We ran vdW-DF-cx on SnSTe [P3m1, No. 156] (under 4 GPa) and found that its D(E) averaged from about 0.4 eV below to about 0.4 eV above EF is 0.405 states/eV per atom. When perovskite CoKF₃ is calculated with PBE (remark: doubtful), the D(E) averaged from about 0.4 eV below to about 0.4 eV above EF is 0.770 states/eV per atom. We ran r2SCAN on Ni₂Co₃Si₁₀ [I4/mmm, No. 139] (under biaxial strain of -2.4% in the (110) plane) and found that its D(E) averaged from about 0.4 eV below to about 0.4 eV above EF is 0.200 states/eV per atom. We ran LDA on As₃Ga₃N₄Sb₂ [P3m1, No. 156] (under 3 GPa) and found that its D(E) averaged from about 0.4 eV below to about 0.4 eV above EF is 0.338 states/eV per atom. When TaSi₂CGe₂ [P3m1, No. 156] (under biaxial strain of -4.5% in the (0001) plane) is calculated with rSCAN, the D(E) averaged from about 0.4 eV below to about 0.4 eV above EF is 0.365 states/eV per atom. We ran revPBE on Ru₃Mo [P3m1, No. 156] (ε_[0001] = +3%, uniaxial) and found that its D(E) averaged from about 0.4 eV below to about 0.4 eV above EF is 0.944 states/eV per atom. When MnPt [P4/mmm] is calculated with rSCAN, the D(E) averaged from about 0.4 eV below to about 0.4 eV above EF is 0.361 states/eV per atom and the maximum spin magnetic moment on a single atom is 3.878 Bohr magnetons. As measured, it has an ordered moment of 4.3 μB (powder, for Mn, 295 K, neutron diffraction). When SrSiP [R3, No. 146] is calculated with AM05 (remark: doubtful: the average over energy may be far from the value at the Fermi level itself, and can even change the other way), the D(E) averaged from about 0.4 eV below to about 0.4 eV above EF is 0.403 states/eV per atom. When PtMo₂TiS₈ [P3m1, No. 156] (under biaxial strain of +1% in the (0001) plane) is calculated with GFN1-xTB (tight binding) (remark: doubtful: it relaxed to a cell whose proportions differ from the given one's by over 8%), the D(E) averaged from about 0.4 eV below to about 0.4 eV above EF is 0.509 states/eV per atom, the E(ε) − E(0) is 1.438 meV atom⁻¹ and the half-trace of the in-plane stress tensor (compression negative) is 1.384 GPa. We ran LDA on HgInO [Cmme, No. 67] and found that its D(E) averaged from about 0.4 eV below to about 0.4 eV above EF is 0.356 states/eV per atom. We ran LDA (VWN) on Sn₃TaSe₈ [P2/m, No. 10] and found that its D(E) averaged from about 0.4 eV below to about 0.4 eV above EF is 0.236 states/eV per atom. When ZrNb2V3N6 [P3m1] (-1% uniaxial strain along [0001]) is calculated with PBE, the D(E) averaged from about 0.4 eV below to about 0.4 eV above EF is 0.413 states/eV per atom, the E(ε) − E(0) is 1.788 meV atom⁻¹ and the σ_uniaxial (tensile > 0) is -5.589 GPa. We ran PBEsol on V₃Sb₇ [Im-3m, No. 229] and found that its D(E) averaged from about 0.4 eV below to about 0.4 eV above EF is 0.910 states/eV per atom. When ordered HfSe₁.₂Te₀.₈ [P3m1, No. 156] is calculated with WC, the D(E) averaged from about 0.4 eV below to about 0.4 eV above EF is 0.207 states/eV per atom. When D8m W₅Si₃ (ε_[001] = +1%, uniaxial) is calculated with PBEsol, the D(E) averaged from about 0.4 eV below to about 0.4 eV above EF is 0.568 states/eV per atom, the E(ε) − E(0) is 1.462 meV atom⁻¹ and the σ_uniaxial (tensile > 0) is 3.265 GPa. When Ti₂VHfO₈ [Cmmm, No. 65] (ε_[100] = -0.8%, uniaxial) is calculated with PBEsol (remark: doubtful), the D(E) averaged from about 0.4 eV below to about 0.4 eV above EF is 0.275 states/eV per atom and the spin polarization near EF is 90.60 %. When Cr₂WNbN₂ [P4/nmm, No. 129] (under biaxial strain of +0.75% in the (100) plane) is calculated with PBE, the D(E) averaged from about 0.4 eV below to about 0.4 eV above EF is 0.452 states/eV per atom, the E(ε) − E(0) is 1.895 meV atom⁻¹ and the half-trace of the in-plane stress tensor (compression negative) is 3.704 GPa. When Ti₂Hf₃Ge₃ [P6₃/mcm, No. 193] is calculated with WC, the D(E) averaged from about 0.4 eV below to about 0.4 eV above EF is 0.554 states/eV per atom. When W₃TaS₈ [P-6m2, No. 187] is calculated with PBE+D3(BJ), the D(E) averaged from about 0.4 eV below to about 0.4 eV above EF is 0.174 states/eV per atom. We ran r2SCAN+D3(BJ) on W₃NbSe₈ [Pmm2, No. 25] and found that its D(E) averaged from about 0.4 eV below to about 0.4 eV above EF is 0.238 states/eV per atom. When CrTi₂N₃ [C2/m, No. 12] (+4.5% shear, axes [010] and [001]) is calculated with r2SCAN, the D(E) averaged from about 0.4 eV below to about 0.4 eV above EF is 0.410 states/eV per atom, the spin polarization near EF is -6.38 % and the maximum spin magnetic moment on a single atom is 2.024 Bohr magnetons. We ran PBEsol on HgPt₂Te₃ [P-3m1, No. 164] (under biaxial strain of -2% in the (0001) plane) and found that its D(E) averaged from about 0.4 eV below to about 0.4 eV above EF is 0.247 states/eV per atom, its E(ε) − E(0) is 6.595 meV atom⁻¹ and its half-trace of the in-plane stress tensor (compression negative) is -2.185 GPa. When WHfC₂ [P3m1, No. 156] is calculated with PBE, the D(E) averaged from about 0.4 eV below to about 0.4 eV above EF is 0.336 states/eV per atom. When B2 HfPt is calculated with TPSS, the D(E) averaged from about 0.4 eV below to about 0.4 eV above EF is 0.841 states/eV per atom.